Calculated properties

Formula & Symmetry & Case & Method & Remark & Result & observed \\
\hline
La4SnSe3 & I4/mmm & -2.25% uniaxial strain along [110], other dimensions held & r2SCAN-L & - & DOS within ~0.2 eV of E$_F$ 0.451 states/eV per atom & - \\
Nb2ZnAl3 & R-3m & - & hybrid DFT (HSE06) & - & theoretical band gap 0.0 eV & - \\
BiMgCsBr$_6$ & P-31c, No. 163 & - & PBEsol+D3(BJ) & doubtful: it includes the strain energy of another functional's geometry & ΔH$_f$ -1.7 eV atom⁻¹ & - \\
Hg4SrAs2 & R-3m & -2.4% uniaxial strain along [11-20] & PET-OMAD-S (machine-learned potential) & - & strain energy -1.046 meV atom⁻¹; stress along the uniaxial loading direction (positive for tension) 0.538 GPa & - \\
Mg2GdAu & I4/mmm & - & PET-OMat-S (machine-learned potential) & - & VRH shear modulus G 22.75 GPa; E$_{Hill}$ 60.86 GPa; highest Γ-point phonon frequency of the simulation cell 254.6 1/cm; ν$_{VRH}$ 0.338; polycrystalline longitudinal sound velocity 3.424 km s⁻¹; shear sound speed (polycrystalline) 1.695 km s⁻¹ & - \\
C$_{16}$H$_{16}$N$_2$Te$_4$ & P-1, No. 2 & - & r2SCAN+D3(BJ) & - & ΔH$_f$ 0.1 eV atom⁻¹ & - \\
CoNiGe2Si2 & R3m & +1% biaxial strain in the (0001) plane & DFT (PBEsol) & - & V/N 14 Å^3/atom & - \\
UGeSe & I4/mmm, No. 139 & - & PET-OMat-S (machine-learned potential) & - & V/N 22 Å^3/atom & volume 21.87 Å³/atom (diffraction) \\